First-principles data

crystal & symmetry & system & lab value & functional & remark & theoretical VBM–CBM gap [eV] \\
\hline
Al$_2$PAs & R3m, #160 & (11-20) surface plane, film 5.9 angstroms in thickness & - & DFT-HSE06 & - & 0.94 \\
orthorhombic tridymite (silicon(IV) oxide) & C222$_1$, #20 & - & SiO2 (phase not stated): band gap 9.0 eV (300 K) & DFT-r2SCAN & - & 6.33 \\
Al$_5$P$_2$As$_3$ & R3m, #160 & (11-20) surface plane, film 4.0 angstroms in thickness & - & DFT-PBEsol & - & 1.97 \\
hcp scandium & - & (10-10) surface plane, film 11.5 angstroms in thickness & bulk Sc (P63/mmc): band gap 0 eV (a metal, no gap) & DFT-PBEsol & - & 0.00 \\
WZrC$_2$ & - & (11-20)-oriented film, about 9 Å thick, orientation given in the ordered crystal's axes, with tantalum in place of the outermost tungsten & - & DFT-r2SCAN & - & 0.00 \\
Cd$_6$SeS$_5$ & P31m, #157 & - & - & DFT (LDA) & - & 0.86 \\
NbZr$_2$AlO$_8$ & I-4, #82 & - & - & DFT-r2SCAN & - & 3.39 \\
Au$_3$Rb$_2$KSb$_2$ & R-3m, #166 & - & - & DFT-PBE & - & 1.21 \\
rhombohedral K$_4$ZnP$_2$ & R$\bar{3}$m, rhombohedral & (11$\bar{2}$0)-oriented surface, 11.3 Å film & - & DFT-HSE06 & - & 1.10 \\
Fe (elemental iron) & - & (0001)-oriented film, approximately 10 Å thick, with Ru on the outermost Fe sites & - & optB88-vdW & - & 0.00 \\
Mo$_3$WTe$_2$S$_6$ & Pm, #6 & - & - & GW (G0W0@PBEsol) & - & 1.12 \\
Zn$_2$Hg$_2$CdTe$_5$ & Cm, #8 & (010) surface plane, film 4.4 angstroms in thickness & - & HSE06@PBE & - & 2.55 \\
diamond cubic Si & Fd-3m & (001) surface, 20.4 Å film, hydrogen-capped & bulk Si (diamond, Fd-3m): band gap 1.17 eV & DFT (LDA) & - & 0.71 \\
β-tritin tetranitride & - & (0001) surface plane, film 5.2 angstroms in thickness & bulk Sn3N4 (γ, spinel, Fd-3m): band gap 1.6 eV (direct, approximate) & DFT-HSE06 & - & 0.95 \\
MgSiAs$_2$ (magnesium silicon arsenide) & Pna2$_1$, #33 & (010) surface plane, film 4.2 angstroms in thickness & bulk MgSiAs2 (I-42d): band gap 1.83 eV & GLLB-SC & - & 2.66 \\
CaWO$_4$ (calcium wolframate) & I4$_1$/a, #88 & - & - & PBE0@PBE & - & 6.68 \\
CoSi & - & (001) film, about 9 Å thick, with Fe for the outermost Co & - & DFT-PBE & - & 0.00 \\
Zn$_3$MgS$_2$Se$_2$ & P3m1, #156 & (11-20) surface plane, film 6.0 angstroms in thickness & - & DFT-PBE & - & 2.41 \\
Sb2Se2Te & R3m & sheet, 3 layers & - & DFT-HSE06 & - & 0.19 \\
Sn2S3Se & Cm & sheet, 4 layers & - & PBE+D3(BJ) & doubtful: the cell may not be fully relaxed & 0.74 \\
Al$_2$PSb & R3m, #160 & (11-20) surface plane, film 8.2 angstroms in thickness & - & DFT-HSE06 & - & 1.49 \\
4H-carbon & - & - & C (diamond, Fd-3m): band gap 5.48 eV (CVD) & HSEsol & - & 5.65 \\
Ge4NF4Cl & Cm & sheet, 1 layer & - & HSE06@PBE & - & 4.11 \\
hexagonal cadmium(II) selenide & - & (10-10) surface plane, film 11.2 angstroms in thickness & bulk CdSe (hexagonal, P63mc): band gap 1.74 eV & HSE06@PBE & - & 1.92 \\